formula & symmetry & measured & method & volume [A^3/atom] \\
\hline
BaAuScTe$_{3}$ & P2$_{1}$/m, #11 & - & r2SCAN+rVV10 & 30.6 \\
La$_{5}$PdAu$_{2}$ & Pbam, #55 & - & r2SCAN & 30.3 \\
CaYb(CN$_{2}$)Br$_{2}$ & Cm, #8 & - & r2SCAN & 20.0 \\
Ba2Pd6InB & R-3m & - & r2SCAN & 20.6 \\
SnAt$_{2}$ & P6$_{3}$mc, #186 & - & r2SCAN+rVV10 & 42.8 \\
Gd$_{2}$Co$_{2}$Al & Immm, #71 & volume = 19.27 Å³/atom (diffraction) & r2SCAN & 19.2 \\
Ca$_{2}$Bi$_{10}$O$_{17}$ & P1, #1 & - & r2SCAN+rVV10 & 16.7 \\
Yb$_{2}$Mn$_{12}$P$_{7}$ & P$\bar{6}$, #174 & - & r2SCAN & 14.1 \\
Au$_{5}$GaAl & Imma, #74 & - & r2SCAN & 18.6 \\
CaPdGe & Imm2 & - & r2SCAN & 19.9 \\
SrC$_{8}$ & Fddd, #70 & - & r2SCAN & 11.4 \\
BaRh(BO$_{3}$)$_{2}$ & R$\bar{3}$, #148 & - & r2SCAN & 12.4 \\
CuMgO2 & I41/amd & - & r2SCAN+U & 9.7 \\
K2CdBr4 & P21 & - & r2SCAN+rVV10 & 34.0 \\
K2Tl3OsO6 & C2/m & - & r2SCAN & 17.4 \\
K2HgF5 & C2/c & - & r2SCAN & 18.5 \\
NaCeCuCl$_{6}$ & C2/c, #15 & - & r2SCAN+rVV10 & 25.3 \\
Ca$_{2}$PtAs$_{2}$ & C2/m, #12 & - & r2SCAN & 22.5 \\
Mg$_{2}$Ir$_{4}$AlSi$_{3}$ & P$\bar{4}$m2, #115 & - & r2SCAN & 15.9 \\
TlPbFeF$_{6}$ & P3, #143 & - & r2SCAN+U & 15.8 \\
Fe2CoP & I-4 & - & r2SCAN & 11.2 \\
TaCoO4 & P2/c & - & r2SCAN+U & 10.0 \\
FePdCu & P2$_{1}$/m, #11 & - & r2SCAN & 13.0 \\
NaLuTe$_{2}$ & R$\bar{3}$m, #166 & - & r2SCAN+rVV10 & 30.0 \\